{"formula": "CaMg6Zn2", "sg": "#123", "xc": "DFT-r2SCAN", "nearest-neighbour Zn–Zn distance [Å]": 2.45, "nearest-neighbour bond length d(Mg–Zn) [Å]": 2.78, "nearest-neighbour Mg–Mg distance [Å]": 3.11, "nearest-neighbour bond length d(Ca–Zn) [Å]": 3.35}
{"formula": "Na2Pd3O7", "sg": "P-1", "xc": "DFT-r2SCAN", "m*_h (7° off [110]) [m_e]": 8.6, "m*_h (16° off [101]) [m_e]": 32}
{"formula": "ThHfN2Te", "sg": "#11", "xc": "r2SCAN shifted to the HSE06 gap", "n(589 nm) at 12° from the a axis": 2.92, "index of refraction along b at a wavelength of 589 nm": 3.01, "refractive index (589 nm, 11° from c)": 3.17}
{"formula": "Ta8WMo2", "sg": "C2/m", "xc": "DFT-r2SCAN", "E_f [eV per atom]": -0.1}
{"formula": "ZnBeTe2", "sg": "Pmn21", "xc": "r2SCAN+rVV10", "pressure coefficient of the band gap dE_g/dP [meV/GPa]": -36.8, "computed change in band gap per unit volumetric strain [eV]": 2.05, "computed volume deformation potential of the minimum direct band gap [eV]": -0.26, "bulk modulus B [GPa]": 55.8}
{"formula": "YW2Fe10", "sg": "Immm", "xc": "r2SCAN with spin–orbit coupling", "MAE per unit volume [MJ/m³]": 0.54, "magnetocrystalline anisotropy energy [meV per magnetic atom]": 0.059, "μ₀H_a [T]": 0.88, "magnetic hardness parameter √(K/(μ₀M_s²))": 0.54, "theoretical (BH)_max [kJ/m³]": 461, "spin-only magnetisation [T]": 1.52}
{"formula": "NaUO3", "sg": "R3c", "xc": "r2SCAN+U", "average volume per atom [Å³ per atom]": 14, "observed": "NaUO3 (Pnma): volume 14.11 Å³/atom (diffraction)"}
{"formula": "Ba6Pt2Se", "sg": "#146", "xc": "DFT-r2SCAN", "mean atoms-in-molecules (AIM) charge on Ba [e]": 0.91, "mean atoms-in-molecules (AIM) charge on Pt [e]": -1.97, "mean atoms-in-molecules (AIM) charge on Se [e]": -1.52}
{"formula": "C11H13NO3S", "sg": "#2", "xc": "DFT-HSE06", "computed band gap [eV]": 4.6}
{"formula": "TaNbGa2", "sg": "Pmc21", "xc": "DFT-r2SCAN", "elastic tensor component C44 [GPa]": 72.0, "elastic tensor component C55 [GPa]": 170, "elastic tensor component C66 [GPa]": 92.8}
{"formula": "Ra4SrBr10", "sg": "#87", "xc": "r2SCAN+rVV10", "principal component of the electric field gradient at the radium site [×10²¹ V/m²]": 1.88, "quadrupole asymmetry parameter for radium": 0.79, "principal component of the electric field gradient at the strontium site [×10²¹ V/m²]": 0.017, "quadrupole asymmetry parameter for strontium": 0.00, "modulus of the strontium nuclear quadrupole coupling e²Qq/h [MHz]": 0.125, "highest zero-field quadrupole resonance frequency of the Sr nuclei [MHz]": 0.021}
{"formula": "GeTaTe4", "sg": "#36", "xc": "r2SCAN+rVV10", "Ge 4s PDOS at E_F (states/eV/Ge atom)": 0.066, "Ge 4p PDOS at E_F (states/eV/Ge atom)": 0.20, "Ta 5d PDOS at E_F (states/eV/Ta atom)": 0.59, "Te 5s PDOS at E_F (states/eV/Te atom)": 0.023, "Te 5p PDOS at E_F (states/eV/Te atom)": 0.47}